We ran PBE on W (Im-3m) and found that its B0 is 306 GPa. In the lab, it shows a bulk modulus of 323.2 GPa (298 K, isothermal). When LiCoSc2 (Fm-3m) is calculated with LDA, the B0 is 95 GPa. When Mg4Se3Te (P3m1) is calculated with PET-MAD-S 1.6 (machine-learned potential), the B0 is 44 GPa. When GeS (Fm-3m) (in the GeSe lattice) is calculated with r²SCAN, the B0 is 41 GPa. Measurements on unstrained GeS (alpha-SnS type, Pnma) find a bulk modulus of 40.7 GPa. We ran MACE-MPA-0 (machine-learned potential) on AsTa (I4_1md) and found that its B0 is 200 GPa. When Sc3GaN (Pm-3m) is calculated with MACE-MPA-0 (machine-learned potential), the B0 is 115 GPa. When cubic CdF3K (Pm-3m) is calculated with SevenNet-0 (machine-learned potential), the B0 is 53 GPa. We ran MACE-MPA-0 (machine-learned potential) on AlBP2 (P-4m2) and found that its B0 is 80 GPa. We ran EAM (force field) on FePt2Au (P4/mmm) (remark: not the ground state) and found that its B0 is 245 GPa. We ran rigid-ion Morse (force field) on rock-salt NiO (remark: not the ground state) and found that its B0 is 195 GPa. When it is measured, the bulk modulus is 192 GPa (low-pressure distorted rock salt, powder, 295 K, synchrotron XRD in diamond anvil cell). We ran LDA on ordered CdSe0.5Te0.5 (P4/mmm) (pressurized to 1.5 GPa) and found that its B0 is 75 GPa. When ordered In0.75Ga0.25S (Cm) is calculated with PET-OMAD-S+D3(BJ) (machine-learned potential), the B0 is 38 GPa. We ran PBE on Pt and found that its B0 is 250 GPa. When Pt (Fm-3m) is measured, the bulk modulus is 277 GPa (equation of state from compression to 100 GPa). When AlGaSe3 (C2/m) is calculated with PET-MAD-S 1.6 (machine-learned potential), the B0 is 64 GPa. We ran PET-OMat-S (machine-learned potential) on Cd3Hg3S5Se (Cm) and found that its B0 is 50 GPa. When IrMnNbNi (Pmm2) is calculated with MACE-MPA-0 (machine-learned potential), the B0 is 189 GPa.